Simulation summary

| formula | symmetry | case | theory | calculated E_g (direct) [eV] | observed |
|---|---|---|---|---|---|
| YScIn2N4 | Pmm2, orthorhombic | -3% uniaxial strain along [001] | rev-vdW-DF2 | 1.834 | - |
| RbLiZnSe2 | I-4m2, tetragonal | - | mBJ | 3.301 | - |
| chalcopyrite CuBSe2 | - | +0.5% biaxial strain in the (001) plane | DFT-HSE06 | 2.384 | - |
| SrHfO3 | Cmcm | -1% biaxial strain in the (001) plane | DFT-HSE06 | 5.543 | SrHfO3 (Pnma): band gap = 6.1 eV (film, spectroscopic ellipsometry) |